| Formula | Space group | Case | experiment | Functional | Remark | Result |
|---|---|---|---|---|---|---|
| Rh2FeS4 | Fd-3m, no. 227 | - | - | OFR2 | - | R at 589 nm 52.59 %; real refractive index (589 nm) 3.080; k (589 nm) 3.056; real refractive index (193 nm) 1.640; k (193 nm) 1.752 |
| YbMnSb2 | P4/nmm | - | YbMnSb2 (orthorhombic Pnma): ordered moment = 3.17 μB (single crystal, for Mn, single-crystal neutron diffraction) | DFT (r2SCAN) | 4f levels left out | maximum local spin moment 4.043 Bohr magnetons |
| Al5Cu2NiIr2 | Amm2, no. 38 | (0 1 0) face, 8.3 Å film | - | DFT (r2SCAN) | - | specific surface energy 1.50 J m-2 |
| magnesium boron nitride (Mg3BN3) | P4/mmm, no. 123 | P replacing B (P(B)), 1 in 8 | - | DFT-LDA | - | maximum local spin moment 0.000 Bohr magnetons |
| Ni4CoFe5 | P4/mmm, no. 123 | (1 1 0) face, 7.0 Å film | - | r2SCAN+rVV10 | - | electron work function 4.62 eV |
| ferric oxide (Fe2O3) | R-3c, no. 167 | Sb replacing Fe (Sb(Fe)), 1 in 16 | - | hybrid DFT (HSE06) | - | total magnetization of the cell 73 Bohr magnetons; maximum local spin moment 4.152 Bohr magnetons |
| Ta6VHf2C6 | Immm, no. 71 | - | - | DFT (PBEsol) | - | average DOS within approximately ±0.4 eV of the Fermi level 0.404 states/eV per atom; near-EF spin polarization -2.37 %; maximum local spin moment 0.438 Bohr magnetons; mixing enthalpy with respect to Immm HfTa2C2 and Immm VTa2C2 38.01 meV atom⁻¹ |
| La4SbTe2S | P2/m, no. 10 | - | - | SOGGA | - | average DOS within approximately ±0.4 eV of the Fermi level 0.538 states/eV per atom |